Computed values

| crystal | symmetry | case | functional | remark | result | experiment |
|---|---|---|---|---|---|---|
| lithium zinc oxide Li₆ZnO₄ | P4₂/nmc | (001) biaxial strain, ε = +0.5% | PET-OMAD-S (machine-learned potential) | - | minimum optical phonon frequency ω_min at the Γ point (imaginary modes negative) 132.5 cm-1 | - |
| Mg₂SnSiAs₄ | I4̄ | - | SevenNet-0 (machine-learned potential) | - | c44 17.81 GPa | - |
| Mn₂AlB₂ MAB phase | Cmmm | FM | LDA | - | calculated band gap Eg 0.00 eV | Mn2AlB2 (Cmmm): band gap 0 eV (metallic, no gap) |
| RuCo5 | Amm2 | +1.5% biaxial strain in the (100) plane | SevenNet-l3i5 (machine-learned potential) | - | average volume per atom 11.7 Å3/atom | - |
| TiSiO₄ | Cmmm | in the unit cell of SnSiO₄ | PBEsol | - | calculated lowest direct band-gap energy E_dir 0.990 eV | - |
| 1T-HfS₂ | P3̄m1 | (0001) biaxial strain, ε = -1.2% | LDA | - | strain energy 3.644 meV/atom; average in-plane stress (tensile positive) -2.239 GPa | - |
| Cu2O | Pn-3m | - | SevenNet-0 (machine-learned potential) | without LO-TO splitting | highest optical phonon frequency at Γ 570 cm-1 | highest zone-centre phonon 79 meV (Γ4- (Γ15-) mode) |
| ordered Mg₀.₅Zn₀.₅O | P3m1 | - | PBE | - | low-frequency dielectric constant 7.9 | - |
| P | Cmce | at 2 GPa | PBE+D3(BJ) | - | change in cell volume -6.749 % | - |
| hafnium zirconium titanium silicide HfZrTi₂Si₈ | Cm | (001) biaxial strain, ε = +0.5% | PBE | - | longest Si bond length in the first coordination shell 2.808 Å; strain component in the direction normal to (001) -0.352 % | - |
| InCrF5 | Cmcm | - | PBE+U | - | lattice parameter a 4.061 Å; length of lattice vector b 10.64 Å; c 10.25 Å | - |
| CdSnO3 | Cm | +2% biaxial strain in the (100) plane | PBE | - | lattice parameter a 13.42 Å; length of lattice vector b 3.337 Å; c 6.912 Å; density 6.810 g/cm³; average distance from each atom to its closest neighbor 2.130 Å; minimum first-shell distance around Cd 2.251 Å | unstrained CdSnO3 (perovskite type, Pnma): density 7.615 g/cm³ (X-ray cell volume) |
| gallium aluminum oxide GaAlO₃ | Cm | (001) biaxial strain, ε = -2% | PBEsol | - | average volume per atom 9.7 Å3/atom | - |
| In₄AlGa₃N₇As | Pm | - | LDA | doubtful: it includes the strain energy of another functional's geometry | E_form -0.44 eV per atom | - |
| marcasite FeTe₂ | Pnnm | uniaxial [010] strain of -1% | PBE | - | longest Te bond length in the first coordination shell 2.567 Å; ⟨ε⊥⟩ 0.157 % | - |
| ordered GaP₀.₅As₀.₅ | P3m1 | in the unit cell of Al₂PAs | PBE | - | harmonic mean of the directional hole effective masses 0.142 m0 | - |
| Hf3ZrO8 | P2/m | at 3 GPa | HSE06 | - | calculated lowest direct band-gap energy E_dir 5.400 eV | - |
| Ge₂BiSbTe₅ | R3m | (0001) biaxial strain, ε = -1% | LDA | - | strain energy 1.582 meV/atom; average in-plane stress (tensile positive) -0.811 GPa | - |
| ordered Zr₀.₅Ti₀.₅Si₂ | Pmmn | (010)-plane biaxial strain: +3%, cell clamped out of plane | LDA | - | D(E) averaged from about 0.4 eV below to about 0.4 eV above EF 0.292 states/eV per atom; strain energy 24.62 meV/atom; average in-plane stress (tensile positive) 8.335 GPa | - |
| GaAl2BP4 | Pmm2 | - | LDA | - | average electron effective mass 0.41 m0 | - |
| aluminum indium gallium arsenide Al₂InGa₃As₆ | P31m | - | GFN1-xTB (tight binding) | - | average volume per atom 23.3 Å3/atom | - |
| Ba3Ca3AlBiO2 | P-4m2 | - | revPBE+D3(BJ) | - | average volume per atom 27.6 Å3/atom | - |
| 1T-SnSSe | - | - | rev-vdW-DF2 | - | E_form -0.38 eV per atom | - |
| ZrSi₅Ge₆ | Pmm2 | - | PET-OMAD-S (machine-learned potential) | - | minimum optical phonon frequency ω_min at the Γ point (imaginary modes negative) -34.16 cm-1 | - |
| BaPI | Cc | (100) biaxial strain, ε = +1.2% | HSE06@PBE | - | calculated lowest direct band-gap energy E_dir 0.938 eV | - |
| calcium copper germanide Ca₂CuGe | Amm2 | in the unit cell of Ca₂AgGe | PBEsol | - | D(E) averaged from about 0.2 eV below to about 0.2 eV above EF 0.625 states/eV per atom; ⟨vF⟩ 3.669 10⁵ m/s | - |
| Cr-W-Cu-Ga compound CrWCuGa | P4mm | at a pressure of 12 GPa | r2SCAN | - | net magnetic moment μ 0.00 μ_B/atom | - |
| WHf₂SiO₈ | P3m1 | at a pressure of 8 GPa | PBEsol | - | average volume per atom 23.5 Å3/atom | - |
| lead bismuth vanadium oxide Pb₂BiVO₆ | P4/mmm | at a pressure of 6 GPa | HSE06 | not the ground state | largest single-site spin moment (m_max) 0.772 μB | - |
| tantalum vanadium oxide TaVO₅ | Pm | at a pressure of 9 GPa | LDA | - | lattice parameter a 3.647 Å; length of lattice vector b 3.509 Å; c 5.957 Å; density 6.795 g/cm³; average distance from each atom to its closest neighbor 1.809 Å | - |
| Ge | P43212 | - | PET-MAD-S 1.6 (machine-learned potential) | - | Hill shear modulus 42.20 GPa; Young's modulus E in the Hill approximation 101.3 GPa; c11 142.4 GPa; c12 25.96 GPa; c13 28.69 GPa; c33 75.54 GPa | Ge (Fd-3m): shear modulus 54.5 GPa (isotropic aggregate from single-crystal elastic constants), Young's modulus 129 GPa |
| indium gallium arsenide InGa₂As₃ | P6₃mc | - | PET-OMat-S (machine-learned potential) | - | average volume per atom 25.8 Å3/atom | - |